Calculated properties

PBEsol+D3 predicts that Bi2O2Se (bismuth oxyselenide) in I4/mmm (-3% biaxial strain in the (110) plane) has a calculated band gap of 0.24 eV. r2SCAN-L predicts that ordered AlP0.5As0.375Sb0.125 in P3m1 has a calculated band gap of 0.60 eV. AM05 gives GaAlN2 in P4/mmm (+1.5% uniaxial strain along [100]) a calculated band gap of 1.05 eV. GGA-PBEsol predicts that SrMg in Pmma has a calculated band gap of 0.00 eV. HSE gives LaHgHfP3 in P21/m a calculated band gap of 0.00 eV. vdW-DF-C09 predicts that LaRhAu2 in I4/mmm has a calculated band gap of 0.00 eV. r2SCAN50 predicts that ordered W0.5Mo0.5S2 in Cm has a calculated band gap of 3.25 eV. Measurements on W0.5Mo0.5S2 (alloy, P63/mmc) find a band gap of 1.4 eV (photoluminescence at ambient conditions). HSE predicts that TiMoN2 in Pnnm has a calculated band gap of 0.00 eV. r²SCAN gives InNbO4 (indium niobate) in F-43m (on the lattice of YNbO4) a calculated band gap of 4.47 eV. r²SCAN predicts that MgHg2Te3 in Cm has a calculated band gap of 0.58 eV. HSE predicts that TaCrN in P4/nmm (on the lattice of ZrCrN) has a calculated band gap of 0.00 eV. HSE gives TiSi2C3 in P63mc (+2% uniaxial strain along [0001]) a calculated band gap of 1.69 eV. SCAN0 gives VN (vanadium nitride) in I41md (remark: doubtful) a calculated band gap of 1.03 eV. Experimentally, VN (NaCl type, Fm-3m) has a band gap of 0 eV (a metal, no gap). HSE predicts that Zr2InMg in P4/mmm (on the lattice of Zr2InAl) has a calculated band gap of 0.00 eV. PBEsol0 gives In2GaN3 in P-3m1 (-1.5% uniaxial strain along [0001]) a calculated band gap of 2.16 eV. HSEsol gives Y4SnN2S in P-6m2 a calculated band gap of 0.00 eV.